Calculated properties

r2SCAN+D3(BJ) gives C6H8N2O2 (space group P21/c, no. 14) (+1.2% biaxial strain in the (001) plane) an atomic volume of 8.5 Å^3/atom. As measured, unstrained C6H8N2O2 (P21/c) has a volume of 9.13 Å³/atom (100 K, diffraction). rev-vdW-DF2 predicts that GaTa2Cl6 (space group C2/m, no. 12) has an atomic volume of 23.1 Å^3/atom.